GGA-PBEsol gives S substituting for B (site 4 of 4) in TiNb3B4 in Pmm2 (1 in 16) a substitution energy of 0.21 eV.
rVV10 gives Nb2MoVS8 in P-6m2 an elastic tensor component C13 of 11.56 GPa, an elastic tensor component C33 of 55.70 GPa, an elastic tensor component C44 of 7.30 GPa, a largest local magnetic moment (spin contribution) of 0.873 μ_B and a ν_VRH of 0.292.
v2-sregTM gives neutral antisite arsenic on the bismuth sublattice (As_Bi) in Pd5BiAs in P4/mmm (simulation box of 28 atoms) a N(E) within ~0.4 eV of E_F of 0.534 states/eV per atom.
r2SCAN+D4 predicts that Ba3LaO4 in I4/mmm has an enthalpy of formation of -2.87 eV atom⁻¹.
HSE03 gives a neutral hydrogen interstitial (H_i) in IrNi2Ge in P4/mmm (simulation box of 32 atoms) a N(E) within ~0.4 eV of E_F of 0.478 states/eV per atom.
GGA-PBEsol predicts that a neutral vacant palladium site (Va_Pd) (site 4 of 5) in ordered Zr0.5Ti0.5Pd7 in P4/mmm (32-atom cell, μ_i = μ_i(pure element)) has an E_form of 1.67 eV.
HSE predicts that a sheet of Ag2MoBr6 in R-3 (layer number N = 1) (remark: doubtful) has a CBM depth below vacuum of 6.48 eV.
GGA-PBEsol predicts that a neutral vacant aluminum site (Va_Al) (12-fold site) in ScCoAl5 in P4/mmm (simulation box of 28 atoms) has a N(E) within ~0.4 eV of E_F of 0.387 states/eV per atom.
GGA-PBEsol gives TiNb3C2N2 in I4/mmm a K_0 of 319 GPa.
GGA-PBEsol gives substitutional ruthenium on the iron site (Ru_Fe) in FeAl2 in P4/mmm (on 1 of 8 sublattice sites) a unit-cell edge length a of 4.159 Å, a cell length c of 2.632 Å, a mean dopant–neighbour distance over the 10 closest atoms of 2.539 Å and a volume change per atom of 1.829 %.
HISS predicts that CoCu3Al6 in P3m1 has a N(E) within ~0.2 eV of E_F of 0.137 states/eV per atom.
r2SCAN+D3(BJ) gives a neutral vacant lutetium site (Va_Lu) in RbLuO2 in P63/mmc (simulation box of 32 atoms) a total magnetization of the cell of 2.98 μ_B and a largest local magnetic moment (spin contribution) of 0.475 μ_B.
GGA-PBEsol predicts that the (100) surface of Cd4FeOSe4 in I-4 (thickness t = 13.6 Å) has a specific surface energy of 0.60 J/m2.
mBEEF gives the (001) surface of WAl in Fd-3m (thickness t = 10.9 Å) an E_vac − E_F of 4.17 eV.
HSE predicts that a neutral vacant zinc site (Va_Zn) (next to 12 Zn) in HfAgZn14 in Amm2 (32-atom cell, μ_i = μ_i(pure element)) (remark: doubtful: it includes the strain energy of another functional's geometry) has an E_form of 0.42 eV.
PET-OMat-S+D3(BJ) (machine-learned potential) predicts that Bi5SbS4Te5 in Cm has a shear modulus (VRH average) of 15.69 GPa, a Young's modulus (Voigt–Reuss–Hill average) of 40.55 GPa and a ν_VRH of 0.292.
HSE predicts that the (010) surface of La2Ni2Ga in C2/c (8.2 Å film) has an E_vac − E_F of 2.98 eV.
HSE gives substitutional tin on the titanium site (Sn_Ti) (16-fold site) in eta-carbide-type Ti4Ni2O (on 1 of 16 sublattice sites) (remark: doubtful) a substitution energy of 1.33 eV.
r2SCAN+D3(BJ) predicts that a sheet of HgNO3I in Pnma (1 layer) has an electron effective mass of 2.14 m_0.
PBEsol+DMFT predicts that substitutional hafnium on the manganese site (Hf_Mn) in Heusler Co2MnGa (with 12.5% hafnium) has a largest paramagnetic-state d-shell local moment at long times of 3.340 μ_B and a largest equal-time local magnetic moment of any d shell of 3.545 μ_B.
HSE gives substitutional lithium on the zinc site (Li_Zn) (next to 1 Pd and 2 Zn) in Ba3Pd2Zn4 in C2/m (on 1 of 12 sublattice sites) a substitution energy of 0.27 eV.
PBEsol+SOC gives a (110) film of CeAl (approximately 9 Å thick, with Y on the outermost Ce sites) a N(E) within ~0.2 eV of E_F of 2.289 states/eV per atom, a largest local magnetic moment (spin contribution) of 0.715 μ_B and a maximum absolute local orbital moment of 0.413 μ_B.
r²SCAN gives RbKBa4Bi2O10 in C2/m (remark: doubtful) a hole conductivity effective mass (directional harmonic mean) of 1.862 m_0.
GGA-PBEsol gives Mg substituting for Li (site 1 of 3) in Li2PtO3 in C2/m (1 in 12) a calculated largest gap near E_F of 1.714 eV and a calculated energy of the lowest unoccupied state relative to the highest occupied state of 0.000 eV. In the lab, undoped Li2PtO3 (C2/m) shows a band gap of 2.3 eV (UV-visible reflectance).